DFT results

cubic PdGa in P213 by r2SCAN+D3 => ΔHf -0.68 eV per atom [observed: formation enthalpy = -143.2 kJ/mol (powder, direct synthesis calorimetry)]
monoclinic ErCl3 (erbium trichloride) in C2/m by HSE => lattice parameter a 6.877 Å, unit-cell parameter b 11.910 Å, c-axis lattice parameter 7.271 Å, lattice angle β 107.84 deg
brucite MDH by GGA-PBEsol => ΔHf -1.80 eV per atom [observed: formation enthalpy = -925 kJ/mol (298 K)]
LiCrGe2O6 in P21/c by HSE => G (polycrystalline average) 64.3 GPa, isotropic modulus of elasticity E 161 GPa, isotropic Poisson ratio ν 0.248, C11 203 GPa, C12 84.5 GPa, C13 65.5 GPa
celestine (strontium sulphate) in Pnma by BLYP => cell volume per atom 13.9 Å³ per atom [observed: volume = 12.83 Å³/atom (diffraction)]
L12 FeNi3 in Pm-3m by r2SCAN+rVV10 => spin magnetic moment of Fe 3.18 μB, spin magnetic moment of Ni 0.81 μB [observed: ordered moment = 2.97 μB (Cu3Au type, for Fe, ordered, neutron diffraction), ordered moment = 0.6 μB (for Ni, ordered alloy, neutron diffraction and magnetization)]
monoclinic ZrSe3 (zirconium triselenide) in P21/m by r2SCAN+rVV10 => static dielectric constant 12.5
spinel-type potassium cadmium cyanide by r2SCAN+D4 => theoretical energy gap 6.49 eV
cubic YbAl2 (ytterbium dialuminide) in Fd-3m by GGA-PBEsol => lattice parameter a 7.788 Å [observed: a = 7.884 Å (powder XRD)]
mullite-type PbAlO(BO3) by LDA, Reuss's bound, as under hydrostatic pressure => incompressibility 76 GPa
trigonal CaI2 (calcium diiodide) in P-3m1 by AM05 (remark: it relaxed far from the starting structure) => ΔHf -1.61 eV per atom [observed: formation enthalpy = -127.8 kcal/mol]
cubic Ba6Ge25 in P4132 by r2SCAN+D4 => ΔHf -0.32 eV per atom
cubic tantalum(IV) carbide by rev-vdW-DF2 => incompressibility 334 GPa [observed: bulk modulus = 330 GPa]
Zr3Al in Pm-3m by B3LYP => ΔHf -0.29 eV per atom
rock salt rubidium fluoride, on the r2SCAN structure by HISS => theoretical energy gap 8.67 eV [observed: optical gap = 9.5 eV (lowest absorption peak)]
zinc blende ZnSe by r²SCAN => maximum phonon frequency at Γ with the non-analytical term correction 250 cm⁻¹, Γ-point LO phonon wavenumber 250 cm⁻¹ [observed: zone-centre LO phonon = 250 cm⁻¹ (zincblende, 298 K)]
AlB2-type VB2 in P6/mmm by optB86b-vdW => incompressibility 288 GPa [observed: bulk modulus = 262 GPa (high-pressure X-ray diffraction)]
scacchite (manganous chloride) by optB88-vdW => spin magnetic moment of Mn 4.34 μB
β-tripotassium hexafluoroaluminate by optB86b-vdW => theoretical smallest direct band-gap energy Eg,dir 6.75 eV
orthorhombic La2S3 (dilanthanum trisulfide) in Pnma by SCAN => longitudinal sound speed 4.98 km s⁻¹, transverse acoustic velocity 2.72 km s⁻¹, Debye temperature θD 307 K [observed: Debye temperature = 317 K (α)]
orthorhombic CdSb (cadmium monoantimonide) in Pbca by r2SCAN0 => ΔHf -0.17 eV per atom [observed: formation enthalpy = -14.4 kJ/mol (298 K)]
Tl2Hg3Se4 in C2/c by HSEsol => theoretical smallest direct band-gap energy Eg,dir 1.90 eV [observed: optical gap = 1.57 eV (at an unstated temperature)]
hexagonal BaV6O11 in P63/mmc by optB86b-vdW => cell volume per atom 10.4 Å³ per atom
SrAuSi3 in I4mm by r2SCAN+rVV10 => longitudinal sound speed 4.96 km s⁻¹, transverse acoustic velocity 2.74 km s⁻¹, Debye temperature θD 338 K [observed: Debye temperature = 410 K (BaNiSn3 type, polycrystal, calorimetric, specific heat)]
L12 TiRh3 by LDA => cell volume per atom 13.4 Å³ per atom [observed: volume = 13.96 Å³/atom (diffraction)]
AlTi4N3 in P63/mmc by r2SCAN0 => C33 421 GPa, C44 181 GPa, C66 164 GPa
monoclinic Pb2VO2(SeO3)2Cl in P21 by AM05 => theoretical energy gap 1.52 eV [observed: Pb2VO2(SeO3)2Cl (monoclinic): band gap = 2.41 eV]
BaZnOS in Cmcm, on the r2SCAN structure by HSE06 with spin-orbit coupling => theoretical smallest direct band-gap energy Eg,dir 3.69 eV
rhombohedral KBO2 (potassium metaborate) in R-3c by r²SCAN => lattice parameter a 12.768 Å, c-axis lattice parameter 7.253 Å [observed: a = 12.79, c = 7.33 Å]
monoclinic NaCrSi2O6 in C2/c by HSE => G (polycrystalline average) 80.3 GPa, isotropic modulus of elasticity E 201 GPa, isotropic Poisson ratio ν 0.248, C11 225 GPa, C12 92.9 GPa, C13 59.4 GPa
α-elemental magnesium by rev-vdW-DF2 => lattice parameter a 3.176 Å, c-axis lattice parameter 5.216 Å [observed: a = 3.21, c = 5.21 Å (hcp, 298 K)]
anatase TiO2 in I41/amd by r²SCAN => theoretical energy gap 2.53 eV [observed: band gap = 3.2 eV (anatase)]